DFT results

| Crystal | Space group | Functional | Result | experiment |
|---|---|---|---|---|
| rock-salt ScSb | Fm-3m | DFT (r2SCAN) | minimum over directions of the r2SCAN phonon-limited resistivity ρ at 300 K 16.80 μΩ-cm; r2SCAN electrical resistivity anisotropy ratio (max/min) 1; ρph(77 K) from Ziman's resistivity formula 2.22 μΩ-cm; temperature coefficient of the phonon-limited resistivity at 300 K in r2SCAN 0.373 % per K; τ_Drude (300 K, r2SCAN) 42.0 fs; r2SCAN plasma frequency 2.63 eV | - |
| BNa₃Pt₂ | P4/mbm, tetragonal | DFT (r2SCAN) | density 4.91 g/cm³; formation energy ΔEcp relative to the most competing phases 89 meV atom⁻¹; cohesive energy 3.73 eV per atom; total DOS at the Fermi energy 0.31 per eV per atom | - |
| Au₂InS₄Sc | P2/m, monoclinic | DFT (r2SCAN) | ΔHf -0.9 eV per atom | - |
| ZnV2O6 | R3 | r²SCAN, static, by perturbation theory | static Kurtz–Perry effective NLO coefficient dKP 24.28 pm/V; max. static d_eff (all polarizations parallel) 33.98 pm/V | - |
| CRu₃Zr | Pm-3m, cubic | DFT (r2SCAN) | ΔHf -0.4 eV per atom | - |
| O₂Rb₂Zn | Cmcm, orthorhombic | DFT (r2SCAN) | computed minimum direct energy gap 1.36 eV | - |
| germanium telluride (GeTe) | Pnma, orthorhombic | r²SCAN+rVV10 | computed Kane energy at the minimum direct band gap 0.03 eV; computed optical absorption edge minus bandgap 0.68 eV | - |
| Mg₂S₅Zr₂ | P-3m1, trigonal | DFT (r2SCAN) | α_sol (flat surface) 72 %; plasmonic FOM (−Re ε/Im ε) at 633 nm 0.00; 633 nm reflectivity 14 % | - |
| MgPo₂SbY₂ | P-3m1, trigonal | DFT (PBEsol) | room-temperature resistivity 34 μΩ-cm | - |
| AsGe₂P₃ | Pnma, orthorhombic | DFT (r2SCAN) | net spin moment 0.0 μB per atom | - |
| FI₂La | P6₃/mmc, hexagonal | r²SCAN+D4 | r2SCAN BTE phonon thermal conductivity κph in the direction of poorest heat conduction at 300 K 0.58 W m-1 K-1; ⟨Γ/ω⟩ (phonon BTE, r2SCAN, 300 K) 2.2 %; κ_lat anisotropy (most conductive over least conductive direction) at T = 300 K in r2SCAN with a dispersion correction 6.9; thermal-conductivity-weighted median phonon mean free path at 300 K from r2SCAN BTE calculations 20.7 nm; lattice contribution to the thermal conductivity at 300 K (directional average, single isotope per element, r2SCAN + BTE) 2.84 W m-1 K-1; vdW-corrected r2SCAN phonon thermal conductivity κph in the direction of best heat conduction at 300 K 4.0 W m-1 K-1 | - |
| frankdicksonite (barium fluoride) | - | r²SCAN+rVV10 | computed minimum direct energy gap 7.42 eV | smallest direct gap 11.0 eV (far-UV reflectance) |
| B₂CoLuMn | I-4m2, tetragonal | DFT (PBEsol) | lowest principal resistivity ρ_min at 300 K (phonon scattering only) 23.03 μΩ-cm; mean spin polarisation of the phonon-limited current 40 %; absolute value of the average spin polarisation of the phonon-limited current 40 %; max. current spin polarization P_max over all directions (e–ph scattering only) 78 % | - |
| CuScSi | P6₃/mmc, hexagonal | DFT (r2SCAN) | α_sol (flat surface) 45 %; plasmonic FOM (−Re ε/Im ε) at 633 nm 0.24; 633 nm reflectivity 60 %; 633 nm reflectivity contrast between light polarizations 11 points; ωp,mid/ωp,max (principal values) 1 | - |
| Cu₂HLi₂ | R-3m, rhombohedral | DFT (r2SCAN) | room-temperature resistivity 6 μΩ-cm | - |
| CsZnSb2 | P21/c | DFT (r2SCAN) | volume per atom 39 Å3/atom | - |